Calculated properties

- trigonal As2CaZn2 (P-3m1, #164): PBEsol volume per atom 20 Å³/atom [measured: volume 21.03 Å³/atom (diffraction)]